| Compound | Symmetry | Case | Method | Remark | Result | observed |
|---|---|---|---|---|---|---|
| MgZn4STe4 | I-4m2 | - | vdW-DF-C09 | - | mean atomic volume 27.7 Å^3/atom | - |
| NbLaPb2O6 | No. 12 | - | LDA | doubtful: it includes the strain energy of another functional's geometry | enthalpy of formation -2.52 eV atom⁻¹ | - |
| GaIn5NAs5 | No. 8 | - | TM | - | near-Fermi-level density of states (DOS, window half-width ≈ 0.4 eV) 0.120 states/eV per atom | - |
| Xe | No. 194 | biaxial ε_∥ = -2.4%, (0001) plane | HISS | - | calculated lowest direct bandgap 7.835 eV | unstrained Xe (fcc, Fm-3m): band gap 9.3 eV |
| Sn2Ir2Mg | No. 59 | - | r²SCAN+rVV10+SOC | - | enthalpy of formation -0.34 eV atom⁻¹ | - |
| Rh3Co4Ti | Pmm2 | - | SevenNet-0 (machine-learned potential) | - | mean atomic volume 12.7 Å^3/atom | - |
| SnMgO2 | No. 107 | - | MACE-MPA-0+D3(BJ) (machine-learned potential) | - | mean atomic volume 17.0 Å^3/atom | - |
| LuF3 | No. 221 | ε_[001] = +2.4%, uniaxial | r²SCAN+D4 | - | mean atomic volume 19.9 Å^3/atom | - |
| Rb2TeBr2Cl2I2 | No. 12 | ε_[010] = -1.5%, uniaxial | evGW0@r²SCAN | - | calculated energy gap 3.55 eV | - |
| MgPb2ZnTe4 | Pmm2 | - | WC | - | calculated energy gap 0.54 eV | - |
| In2AgSn2Co3 | No. 160 | - | r²SCAN | - | enthalpy of formation 0.28 eV atom⁻¹ | - |
| cubic double perovskite TaPb2ScO6 | - | - | RPA@r²SCAN | - | enthalpy of formation -2.57 eV atom⁻¹ | - |
| AgCd2InSe4 | Cm | - | HSEsol | - | calculated energy gap 0.61 eV | - |
| ordered TaRhAs0.75P0.25 | No. 6 | - | PET-OMat-S (machine-learned potential) | - | wavenumber of the lowest-lying optical phonon at the Brillouin zone centre (negative if imaginary) 74.86 cm⁻¹ | - |
| W3V3Sb2 | No. 155 | - | SevenNet-l3i5 (machine-learned potential) | - | Voigt–Reuss–Hill shear modulus 52.05 GPa; Young's modulus E in the Hill approximation 144.3 GPa; elastic constant C11 287.6 GPa; elastic constant C12 176.0 GPa; elastic constant C13 181.7 GPa; elastic constant C33 251.5 GPa | - |
| Zr7C3N4 | No. 166 | - | PET-MAD-S 1.6 (machine-learned potential) | - | incompressibility 215 GPa | - |
| InAg2LiCl6 | No. 146 | - | HSE06 | doubtful: it includes the strain energy of another functional's geometry | enthalpy of formation -1.10 eV atom⁻¹ | - |
| beta-tridymite SiO2 | P63/mmc | +2.25% shear strain between [11-20] and [0001] | B1WC | - | calculated lowest direct bandgap 7.202 eV | unstrained SiO2 (P42/mnm): optical gap 8.75 eV (single crystal, 290 K, optical absorption threshold) |
| Cr3LaBa2O8 | No. 123 | - | PBE+U | - | magnetic moment per atom 0.00 μB/atom | - |
| AgAu3 | No. 25 | - | WC | - | mean atomic volume 17.3 Å^3/atom | - |
| Sc2SnN | P63/mmc | - | SG4 | - | enthalpy of formation -1.40 eV atom⁻¹ | - |
| ordered Hg0.2Zn0.8S0.6Se0.4 | No. 119 | - | r²SCAN | - | enthalpy of formation -0.78 eV atom⁻¹ | - |
| BiAs2Te3 | No. 164 | +2.4% shear deformation between [1-100] and [0001] | sX-LDA | - | calculated energy gap 0.18 eV | - |
| A7 P | R-3m | -3% biaxial strain in the (0001) plane | rev-vdW-DF2 | - | calculated energy gap 0.00 eV | unstrained P (orthorhombic layered black phosphorus, Cmce): band gap 0.3 eV (electrical measurements) |